## La2Pt2In (P4/mbm)
PBEsol results
calculated band gap: 0.00 eV

## CdZnCu₂Pt₄Sc₈ (P2/m, monoclinic), under biaxial strain of -1.6% in the (001) plane
PBEsol results
calculated band gap: 0.00 eV

## GeTiSe₃ (R3̄, rhombohedral), external pressure of 4.5 GPa
HSE06+D3(BJ) results
remark: doubtful: a missing or small moment may come from starting with too little spin, or none
calculated band gap: 0.00 eV

## NaLaSeSO₈ (P3m1, trigonal)
TPSSh results
calculated band gap: 5.26 eV

## Zn₂NiSc₃ (P3̄m1, trigonal), external pressure of 12 GPa
r2SCAN results
calculated band gap: 0.00 eV

## Al₄InP₄As (R3m, rhombohedral), in the GaAl₄P₄As lattice
PBEsol results
calculated band gap: 0.98 eV

## Ag2CdSnS4 (Ama2)
evGW0@r2SCAN results
calculated band gap: 0.90 eV

## InCu₃SrTe₄ (Ama2, orthorhombic)
PBE0 results
calculated band gap: 2.12 eV

## Sn₂SiPTe₂ (P4̄m2, tetragonal), in the Ti₂SiPTe₂ lattice
optB88-vdW results
calculated band gap: 0.00 eV

## SnZnCu₂S₄ (Fmm2, orthorhombic)
PBE0-1/3 results
calculated band gap: 2.49 eV

## InS (P63/mmc)
HSE06+D3(BJ) results
calculated band gap: 1.64 eV
expt.: InS (Pnnm): band gap = 1.9 eV (single crystal, 300 K, optical measurements)

## AuCuO (P21/m)
HSE06 results
calculated band gap: 1.37 eV

## Cd6S5Te (R3), -0.5% uniaxial strain along [1-100]
r2SCANh results
calculated band gap: 1.92 eV

## Zr₃HfSi₈ (Cm, monoclinic), chemically ordered, Cm
HSE06 results
calculated band gap: 0.00 eV

## Ag₂SrGeO₄ (I222, orthorhombic)
LDA results
calculated band gap: 0.00 eV

## CSe₂ (P4₂/mnm, tetragonal)
DD-RSH-CAM results
calculated band gap: 4.11 eV

## FeKO₃ (Pm3̄m, cubic), magnetic ordering: 120° spiral
PBEsol results
calculated band gap: 0.00 eV

## Cu2CoS3 (Pmmn), +1% uniaxial strain along [001]
PBEsol results
calculated band gap: 0.00 eV

## VPbO2 (R-3m)
r2SCAN+SOC results
calculated band gap: 0.00 eV

## MgZrHg (P4/nmm)
HSE06 results
calculated band gap: 0.00 eV

## Pb₃Cd₂ZnV (C2/m, monoclinic)
HSE12 results
remark: not the ground state
calculated band gap: 0.00 eV

## LiPd₈ (I4/mmm, tetragonal)
HSE03 results
calculated band gap: 0.00 eV

## GaFe₂Mn (P4/mmm, tetragonal)
HSE06 results
calculated band gap: 0.00 eV

## GaBAs₂ (P4̄m2, tetragonal)
SCAN results
calculated band gap: 0.74 eV

## Co₇Ta₂ (C2/m, monoclinic), in the Hf₂Co₇ lattice
HSE06 results
remark: doubtful: it relaxed to a cell whose proportions differ from the given one's by over 8%
calculated band gap: 0.00 eV

## anti-ReO3 Cu₃N, +1.6% biaxial strain parallel to (110), zero out-of-plane strain
LC-ωPBE results
calculated band gap: 4.99 eV
expt.: unstrained Cu3N (anti-ReO3, Pm-3m): optical gap = 1.92 eV (UV-vis absorption)

## ZrTa3Ga2 (Fmm2)
r2SCAN results
calculated band gap: 0.00 eV

## GeSnO₄ (C2, monoclinic), external pressure of 7.5 GPa
HSE06@PBE results
calculated band gap: 3.17 eV

## C₆H₈Al₂O₄ (P1̄, triclinic)
evGW@r2SCAN results
calculated band gap: 5.56 eV

## Ga₃AlGe₄O₁₄ (P1, triclinic)
HSE06 results
calculated band gap: 4.90 eV

## Ir₃Ru₃V₂ (R3̄m, rhombohedral)
HSE06 results
calculated band gap: 0.00 eV

## In2Ga2AlSb5 (C2221), +0.5% biaxial strain in the (001) plane
SCAN0 results
calculated band gap: 1.15 eV